| Formula | Space group | System | Method | Remark | Result | experiment |
|---|---|---|---|---|---|---|
| In3Ga4SbAs6 | Cm | -1% equibiaxial strain in (001) | DFT (r2SCAN) | - | a 18.15 angstrom; cell parameter along the b axis 4.135 angstrom; unit-cell edge length c 10.25 angstrom; theoretical density 5.543 g cm⁻³; average nearest-neighbor distance 2.506 angstrom; shortest bond length from Ga to its first coordination sphere 2.450 angstrom | - |
| Ba3WO6 | Fm-3m | - | hybrid DFT (HSE06) | - | a 8.837 angstrom; theoretical density 6.658 g cm⁻³; average nearest-neighbor distance 2.220 angstrom; shortest bond length from W to its first coordination sphere 1.917 angstrom; maximum distance from W to its first-shell neighbors 1.917 angstrom | - |
| C2H5N3O3 | Cc | - | r²SCAN+D3(BJ) | - | a 9.373 angstrom; cell parameter along the b axis 3.563 angstrom; unit-cell edge length c 12.64 angstrom; theoretical density 1.884 g cm⁻³; average nearest-neighbor distance 1.087 angstrom; cell angle beta (conventional cell) 96.13 degrees | a = 9.397, b = 3.673, c = 12.751 Å (single crystal, 77 K, single-crystal X-ray diffraction, on the paper's own axes) |
| NbRu5Al4 | P4/mmm | at 1.5 GPa | DFT (r2SCAN) | - | a 3.038 angstrom; unit-cell edge length c 14.91 angstrom; theoretical density 8.522 g cm⁻³; average nearest-neighbor distance 2.599 angstrom; shortest bond length from Al to its first coordination sphere 2.559 angstrom; maximum distance from Al to its first-shell neighbors 3.119 angstrom | - |
| Sr2Mo2CP2 | C2/m | - | DFT (r2SCAN) | - | a 11.57 angstrom; cell parameter along the b axis 3.910 angstrom; unit-cell edge length c 7.312 angstrom; theoretical density 5.193 g cm⁻³; average nearest-neighbor distance 2.345 angstrom; cell angle beta (conventional cell) 121.5 degrees | - |
| Ti3Mo5 | P4/mmm | +2.4% equibiaxial strain in (110) | DFT (r2SCAN) | - | a 3.139 angstrom; unit-cell edge length c 13.01 angstrom; theoretical density 8.088 g cm⁻³; average nearest-neighbor distance 2.662 angstrom; shortest bond length from Ti to its first coordination sphere 2.693 angstrom; maximum distance from Ti to its first-shell neighbors 3.210 angstrom | - |
| Pb4Sn4SeTe7 | R3m | at 6 GPa | DFT (r2SCAN) | - | a 4.374 angstrom; unit-cell edge length c 85.67 angstrom; theoretical density 7.987 g cm⁻³; average nearest-neighbor distance 3.068 angstrom; shortest bond length from Sn to its first coordination sphere 3.069 angstrom; maximum distance from Sn to its first-shell neighbors 3.084 angstrom | - |
| Ga4N3P | R3m | at 2 GPa | DFT (r2SCAN) | - | a 3.324 angstrom; unit-cell edge length c 33.14 angstrom; theoretical density 5.529 g cm⁻³; average nearest-neighbor distance 1.987 angstrom; shortest bond length from N to its first coordination sphere 1.940 angstrom; maximum distance from N to its first-shell neighbors 2.010 angstrom | - |
| Hf2Pt2S3Se5 | P3m1 | - | HSE06+D3 | - | a 3.659 angstrom; unit-cell edge length c 23.37 angstrom; theoretical density 7.590 g cm⁻³; average nearest-neighbor distance 2.516 angstrom; shortest bond length from S to its first coordination sphere 2.413 angstrom; maximum distance from S to its first-shell neighbors 2.529 angstrom | - |
| As8Te3 | R-3m | -3% equibiaxial strain in (0001) | r²SCAN+D3(BJ) | - | a 3.766 angstrom; unit-cell edge length c 64.16 angstrom; theoretical density 6.208 g cm⁻³; average nearest-neighbor distance 2.644 angstrom; shortest bond length from Te to its first coordination sphere 2.754 angstrom; maximum distance from Te to its first-shell neighbors 2.921 angstrom | - |
| CoCu | P3m1 | - | DFT (PBEsol) | - | a 2.475 angstrom; unit-cell edge length c 8.184 angstrom; theoretical density 9.370 g cm⁻³; average nearest-neighbor distance 2.428 angstrom | - |
| Pb2CdSnS4 | R-3m | - | hybrid DFT (HSE06) | - | a 4.103 angstrom; unit-cell edge length c 40.19 angstrom; theoretical density 6.579 g cm⁻³; average nearest-neighbor distance 2.871 angstrom | - |
| 1T-ZrTe2 | - | - | r²SCAN+D3(BJ) | - | a 3.985 angstrom; unit-cell edge length c 6.705 angstrom; theoretical density 6.240 g cm⁻³; average nearest-neighbor distance 2.902 angstrom | a = 3.95 Å (CdI2 type), density = 6.38 g/cm³ |
| Fe5Zn | P4/mmm | - | DFT (PBEsol) | - | a 2.834 angstrom | - |
| Mn2Pd3Ni | C2/m | -0.8% strain applied along the [010] axis | DFT (r2SCAN) | - | a 8.265 angstrom; cell parameter along the b axis 3.964 angstrom; unit-cell edge length c 5.349 angstrom; theoretical density 9.500 g cm⁻³; average nearest-neighbor distance 2.641 angstrom; shortest bond length from Mn to its first coordination sphere 2.635 angstrom | - |
| Sr2TiPtO6 | I4/m | - | DFT (r2SCAN) | - | a 5.539 angstrom; unit-cell edge length c 7.934 angstrom; theoretical density 7.014 g cm⁻³; average nearest-neighbor distance 2.087 angstrom | - |
| K2Sb2SSe3 | P1 | at 4 GPa | hybrid DFT (HSE06) | - | a 6.040 angstrom; cell parameter along the b axis 6.199 angstrom; unit-cell edge length c 6.996 angstrom; theoretical density 4.530 g cm⁻³; average nearest-neighbor distance 2.655 angstrom; shortest bond length from Sb to its first coordination sphere 2.419 angstrom | - |
| ordered Mg0.5Cd0.5Te | Pmc21 | - | hybrid DFT (HSE06) | - | a 4.609 angstrom; cell parameter along the b axis 7.957 angstrom; unit-cell edge length c 7.529 angstrom; theoretical density 4.714 g cm⁻³; average nearest-neighbor distance 2.806 angstrom | - |
| CrMoCN | P3m1 | -2% equibiaxial strain in (0001) | DFT (PBEsol) | - | a 2.726 angstrom; unit-cell edge length c 5.454 angstrom; theoretical density 8.229 g cm⁻³; average nearest-neighbor distance 2.048 angstrom; shortest bond length from N to its first coordination sphere 2.024 angstrom; maximum distance from N to its first-shell neighbors 2.144 angstrom | - |
| Mo3VS8 | P-6m2 | - | rev-vdW-DF2 | - | a 3.166 angstrom; unit-cell edge length c 24.39 angstrom; theoretical density 4.667 g cm⁻³; average nearest-neighbor distance 2.394 angstrom; shortest bond length from V to its first coordination sphere 2.352 angstrom; maximum distance from V to its first-shell neighbors 2.352 angstrom | - |
| trirutile MgBi2O6 | - | - | DFT (r2SCAN) | - | a 4.846 angstrom; unit-cell edge length c 9.778 angstrom; theoretical density 7.786 g cm⁻³; average nearest-neighbor distance 2.085 angstrom | a = 4.826, c = 9.719 Å (powder) |
| Ba6MoW3O18 | R3 | - | DFT (r2SCAN) | - | a 10.16 angstrom; unit-cell edge length c 13.98 angstrom; theoretical density 7.015 g cm⁻³; average nearest-neighbor distance 2.086 angstrom | - |
| Ga3Al2AsNP3 | C2221 | +0.5% equibiaxial strain in (001) | DFT (r2SCAN) | - | a 5.340 angstrom; cell parameter along the b axis 26.23 angstrom; unit-cell edge length c 5.287 angstrom; theoretical density 3.991 g cm⁻³; average nearest-neighbor distance 2.174 angstrom; shortest bond length from As to its first coordination sphere 2.448 angstrom | - |
| Bi2CN2O2 | P-3m1 | - | hybrid DFT (HSE06) | - | a 3.918 angstrom; unit-cell edge length c 8.190 angstrom; theoretical density 7.474 g cm⁻³; average nearest-neighbor distance 1.823 angstrom; shortest bond length from N to its first coordination sphere 1.226 angstrom; maximum distance from N to its first-shell neighbors 1.226 angstrom | - |
| ordered Ta0.25Nb0.75N | P21/m | at 12 GPa | DFT (r2SCAN) | doubtful: the cell's symmetry or starting geometry may have kept it from a lower structure | a 6.223 angstrom; cell parameter along the b axis 4.316 angstrom; unit-cell edge length c 6.955 angstrom; theoretical density 10.29 g cm⁻³; average nearest-neighbor distance 2.125 angstrom; shortest bond length from N to its first coordination sphere 2.059 angstrom | - |
| sigma-Ta2Al | P42/mnm | +1.2% biaxial strain in the (001) plane | DFT (r2SCAN) | - | a 10.02 angstrom; unit-cell edge length c 5.154 angstrom; theoretical density 12.47 g cm⁻³; average nearest-neighbor distance 2.669 angstrom; shortest bond length from Ta to its first coordination sphere 2.557 angstrom; maximum distance from Ta to its first-shell neighbors 3.331 angstrom | unstrained Ta2Al (Nb2Al type, P42/mnm): a = 9.828, c = 5.232 Å; unstrained Ta2Al (P42/mnm): density = 12.774 g/cm³ (X-ray) |
| MnHg3Se4 | P-43m | +0.5% equibiaxial strain in (111) | DFT (PBEsol) | - | a 6.054 angstrom; theoretical density 7.281 g cm⁻³; average nearest-neighbor distance 2.560 angstrom; shortest bond length from Mn to its first coordination sphere 2.494 angstrom; maximum distance from Mn to its first-shell neighbors 2.498 angstrom; strain component in the direction normal to (111) -0.489 % | - |
| Fe6Co2Pt3Ni | Amm2 | +1.5% equibiaxial strain in (100) | DFT (PBEsol) | - | a 3.477 angstrom; cell parameter along the b axis 5.325 angstrom; unit-cell edge length c 15.89 angstrom; theoretical density 12.38 g cm⁻³; average nearest-neighbor distance 2.499 angstrom; shortest bond length from Fe to its first coordination sphere 2.421 angstrom | - |
| La3GeN | Pm-3m | - | DFT (PBEsol) | - | a 4.963 angstrom; theoretical density 6.836 g cm⁻³; average nearest-neighbor distance 2.687 angstrom | - |
| Zr4Ir2Co | R-3m | -1% equibiaxial strain in (0001) | DFT (PBEsol) | - | a 4.490 angstrom; unit-cell edge length c 22.41 angstrom; theoretical density 10.29 g cm⁻³; average nearest-neighbor distance 2.751 angstrom; shortest bond length from Ir to its first coordination sphere 2.735 angstrom; maximum distance from Ir to its first-shell neighbors 2.805 angstrom | - |
| Co3Ir2Si5 | C2/m | -0.8% strain applied along the [100] axis | DFT (r2SCAN) | - | a 12.94 angstrom; cell parameter along the b axis 3.626 angstrom; unit-cell edge length c 5.339 angstrom; theoretical density 9.797 g cm⁻³; average nearest-neighbor distance 2.316 angstrom; shortest bond length from Ir to its first coordination sphere 2.369 angstrom | - |
| Zr3PbC | Cmcm | -0.8% equibiaxial strain in (010) | DFT (r2SCAN) | - | a 3.427 angstrom; cell parameter along the b axis 12.49 angstrom; unit-cell edge length c 9.107 angstrom; theoretical density 8.398 g cm⁻³; average nearest-neighbor distance 2.455 angstrom; shortest bond length from C to its first coordination sphere 2.292 angstrom | - |